DFT results

TaSn2ReS8 (space group P2/m) by rev-vdW-DF2 => N(E) within ~0.4 eV of EF 0.519 states/eV per atom
Te2SO9 (space group Cmmm) by DFT-r2SCAN => N(E) within ~0.4 eV of EF 0.176 states/eV per atom
ordered Sc0.5In0.25Al0.25N (space group C2/m), [100] axis strained by +2.4%, remaining dimensions unchanged by DFT-PBEsol => frequency of the lowest Γ-point optical mode (negative values denote imaginary frequencies) 140.1 cm^-1
Cd2Au2O5 (space group P-3m1) by PBE+D3(BJ) => N(E) within ~0.2 eV of EF 0.569 states/eV per atom
PbAu3 (space group Pmmn) by DFT-PBE => N(E) within ~0.2 eV of EF 0.297 states/eV per atom
GeBiSbS4, free-standing 2D crystal by DFT-HSE06 (remark: doubtful) => VBM depth below vacuum 6.52 eV
TiPSe3, sheet by DFT-PBEsol (remark: doubtful) => DOS at the Fermi level 0.418 states/eV per atom, spin polarization around the Fermi energy -21.74 %, largest atomic spin magnetic moment 0.722 μB
trigonal Bi2Pt (space group P31m) by DFT-r2SCAN => N(E) within ~0.2 eV of EF 0.384 states/eV per atom
cubic AlLaO3 (space group Pm-3m), +1.6% biaxial strain parallel to (001) by r²SCAN+rVV10 (remark: doubtful) => hole effective mass (harmonic mean over directions) 0.907 m_e
ZrPbO3 (space group Amm2) by DFT (LDA) => calculated smallest valence-to-conduction band gap at the same k-point 2.796 eV
WZ InP, -1% biaxial strain parallel to (11-20) by PET-OMat-S+D3(BJ) (machine-learned potential) => V/N 25.3 Å³ per atom [experiment: unstrained InP (F-43m): volume 25.03 Å³/atom (diffraction)]
ZrTi2O6 (space group C2), -0.75% biaxial strain in the (100) plane by CHGNet 0.3.0 (machine-learned potential) => E_strained − E_unstrained 0.150 meV/atom, average in-plane stress (σxx + σyy)/2 (tensile > 0) -0.165 GPa
VTaC2 (space group P63mc) by PET-MAD-S 1.6 (machine-learned potential) => frequency of the lowest Γ-point optical mode (negative values denote imaginary frequencies) 85.85 cm^-1
InAuCl4 (space group C2/m), P = 1 GPa by PBE+D3(BJ) => V/N 24.3 Å³ per atom
WMoN2 (space group Cm) by DFT-r2SCAN => N(E) within ~0.4 eV of EF 0.349 states/eV per atom
GaB4P5 (space group Cm) by LAK => electron effective mass m* 0.31 m_e